With rev-vdW-DF2, we obtain for Ge2Al2Te5 in P-3m1 an average volume per atom of 27.2 A^3/atom.

With rigid-ion Morse (force field), we obtain for Mg5ZnO6 in Cmmm, orthorhombic (at 2.5 GPa) an average volume per atom of 9.3 A^3/atom.

Calculations on CuPt-ordered In0.5Ga0.5As (+3.6% biaxial strain in the (0001) plane) with PBEsol yield an average volume per atom of 26.9 A^3/atom.

With PET-OMAD-S (machine-learned potential), we obtain for ordered TiGa0.25Al0.75 in Cmmm, orthorhombic an average volume per atom of 15.6 A^3/atom.

Calculations on Co3Fe in Pm-3m with revPBE yield an average volume per atom of 11.4 A^3/atom.

Calculations on PbZnSe2 in R-3m, rhombohedral with PBEsol yield an average volume per atom of 23.0 A^3/atom.

With LDA, we obtain for Ag3Sb in Pm-3m (at 15 GPa) an average volume per atom of 16.3 A^3/atom. In experiments on Ag3Sb (Pmm2) at ambient pressure, the volume is 18.69 Å³/atom (diffraction).

Calculations on InAlAsSb in R3m with PBEsol+D3(BJ) yield an average volume per atom of 27.6 A^3/atom.

Calculations on Cu2ScGaO4 in P-3m1, trigonal with r²SCAN yield an average volume per atom of 11.9 A^3/atom.

Calculations on ordered Hf0.5Ti0.5B2 in P6/mmm, hexagonal with PBEsol yield an average volume per atom of 9.1 A^3/atom.

With PBEsol, we obtain for ordered Ga0.25Al0.75As in Amm2, orthorhombic (-1.5% uniaxial strain along [100]) an average volume per atom of 22.6 A^3/atom.

Calculations on VNbMo2O10 in P4mm with PBE yield an average volume per atom of 14.6 A^3/atom.

Calculations on SnZnSeTe in R3m with PBEsol yield an average volume per atom of 24.3 A^3/atom.

Calculations on Li2Mg2CO in R3m, rhombohedral with PBE yield an average volume per atom of 11.9 A^3/atom.

Calculations on GeWO5 in I4mm (at 1.5 GPa) with PET-MAD-S 1.6 (machine-learned potential) yield an average volume per atom of 15.8 A^3/atom.

With rVV10, we obtain for pyrite-type PdSe2 (+4.5% biaxial strain in the (001) plane) an average volume per atom of 22.1 A^3/atom. When unstrained PdSe2 (Pbca) is measured, the volume is 21.20 Å³/atom (diffraction).

Calculations on Zn4S3O in P3m1, trigonal (+2% biaxial strain in the (0001) plane) with PBEsol yield an average volume per atom of 17.7 A^3/atom.

Calculations on fluorite-type CoSi2 with LDA yield an average volume per atom of 12.3 A^3/atom. Experimentally, it has a volume of 12.87 Å³/atom (diffraction).

With CHGNet 0.3.0 (machine-learned potential), we obtain for HfZr2N3 in P-3m1, trigonal (+1.5% uniaxial strain along [0001]) an average volume per atom of 12.1 A^3/atom.

Calculations on BaTe3 in P-421m (-1.2% uniaxial strain along [100]) with PET-OMat-S (machine-learned potential) yield an average volume per atom of 35.7 A^3/atom.

Calculations on ordered HgS0.6Se0.2Te0.2 in R3m, rhombohedral (-4.5% biaxial strain in the (0001) plane) with PBEsol yield an average volume per atom of 26.6 A^3/atom.

With SevenNet-l3i5 (machine-learned potential), we obtain for B1 RbI (at 0.5 GPa) an average volume per atom of 50.2 A^3/atom. In the lab, RbI (Fm-3m) at ambient pressure shows a volume of 49.47 Å³/atom (diffraction).

With r2SCAN+D3(BJ), we obtain for 3R-WS2 in R3m (-1.5% biaxial strain in the (0001) plane) an average volume per atom of 17.6 A^3/atom. Measurements on unstrained WS2 (R3m) find a volume of 17.74 Å³/atom (diffraction).

With r²SCAN, we obtain for δ-MoN in P63mc an average volume per atom of 10.0 A^3/atom. Experiment gives it a volume of 10.01 Å³/atom (diffraction).